First-principles data

InTe (indium monotelluride) (Fm-3m), (001) in-plane biaxial strain of -3.6% by GGA-PBEsol => average volume per atom 28 Å³/atom [measured: unstrained InTe (Fm-3m): volume = 29.22 Å³/atom (diffraction)]
Hg3 S3 Sn1 Te1 (Pmm2) by rev-vdW-DF2 => average volume per atom 24 Å³/atom
Al2 Bi1 O6 Sc1 (R3), uniaxial strain ∥ [1-100]: -0.8% by PET-MAD-S 1.6+D3(BJ) (machine-learned potential) => average volume per atom 10 Å³/atom
tetragonal stannous fluoride by GGA-PBEsol => average volume per atom 17 Å³/atom [measured: SnF2 (P212121): volume = 18.11 Å³/atom (diffraction)]